Simulation summary

Calculations on PrCuO2 (R-3m, #166) (-1% [1-100] uniaxial strain) with GGA-PBE yield a volume per atom of 17.3 A^3/atom. Measurements on unstrained PrCuO2 (R-3m) find a volume of 17.34 Å³/atom (diffraction).
Calculations on Ga7Te10 (R32) (at 2 GPa) with GGA-PBEsol yield a volume per atom of 28.7 A^3/atom. As measured, Ga7Te10 (R32) at ambient pressure has a volume of 31.10 Å³/atom (diffraction).
Calculations on Ag5NiSn2 (Pm) (+1.2% biaxial strain in the (100) plane) with PET-OMat-S (machine-learned potential) yield a volume per atom of 18.6 A^3/atom.
Calculations on CoZn3O4 (Pm, #6) with GGA-PBEsol yield a volume per atom of 11.7 A^3/atom.
Calculations on ScGa3O6 (Cm, #8) (under biaxial strain of +3% in the (001) plane) with GFN1-xTB (tight binding) yield a volume per atom of 10.8 A^3/atom.
Calculations on Ga4NAs3 (R3m, #160) with GGA-PBE yield a volume per atom of 20.7 A^3/atom.
With GGA-PBE, we obtain for Li2AuAgCd4 (R3m, #160) a volume per atom of 18.8 A^3/atom.
With PET-OMat-S (machine-learned potential), we obtain for ordered Sc0.875In0.125N (P2/m, #10) (pressurized to 6 GPa) a volume per atom of 11.4 A^3/atom.
With GGA-PBE, we obtain for ordered In0.25Ga0.75Sb (R3m, #160) a volume per atom of 31.6 A^3/atom.
With GGA-PBEsol, we obtain for WMoSi4 (P4/mmm) (+1% uniaxial strain along [110]) a volume per atom of 13.4 A^3/atom.
With CHGNet 0.3.0 (machine-learned potential), we obtain for CsCl-type LaHg (Pm-3m) a volume per atom of 30.2 A^3/atom. Experimentally, it has a volume of 28.85 Å³/atom (diffraction).
Calculations on Mg2Hg4S3Se3 (P3m1, #156) with BLYP yield a volume per atom of 29.1 A^3/atom.
Calculations on Ti2Rh3Co3 (P-4m2, #115) (under biaxial strain of +0.5% in the (001) plane) with GGA-PBE yield a volume per atom of 13.0 A^3/atom.
With PET-OMat-S (machine-learned potential), we obtain for Ba2TiSnO6 (Pmm2) (+1% uniaxial strain along [001]) a volume per atom of 14.2 A^3/atom.
Calculations on Ti4InAlC2 (P-6m2) with PET-OMat-S (machine-learned potential) yield a volume per atom of 14.6 A^3/atom.
With r²SCAN, we obtain for ordered Pd2Ge0.75Si0.25 (Pmm2, #25) (pressurized to 8 GPa) a volume per atom of 14.2 A^3/atom.
With AM05, we obtain for PtPd2 (P-3m1) a volume per atom of 14.5 A^3/atom.
With MACE-MPA-0 (machine-learned potential), we obtain for KBiTi2O6 (Fm-3m, #225) a volume per atom of 12.0 A^3/atom.
With DFT-LDA, we obtain for CuAu-type Ga0.5In0.5P a volume per atom of 22.3 A^3/atom.
Calculations on α-anhydrous cadmium sulfate with SevenNet-l3i5 (machine-learned potential) yield a volume per atom of 13.1 A^3/atom. When CdSO4 (Pmn21) is measured, the volume is 12.12 Å³/atom (diffraction).
With LAK, we obtain for fluorite zirconium(IV) oxide a volume per atom of 11.3 A^3/atom. As measured, ZrO2 (Fm-3m) has a volume of 10.99 Å³/atom (diffraction).
Calculations on TiV2MoN4 (P3m1) (P3m1 order with 9% unlike pairs) with SevenNet-l3i5 (machine-learned potential) yield a volume per atom of 9.5 A^3/atom.
Calculations on W3MoIr2Cu2 (Pm) with GGA-PBEsol yield a volume per atom of 14.2 A^3/atom.
Calculations on ordered W0.75Mo0.25O3 (P4mm, #99) (under biaxial strain of +0.8% in the (001) plane) with GGA-PBE yield a volume per atom of 14.5 A^3/atom.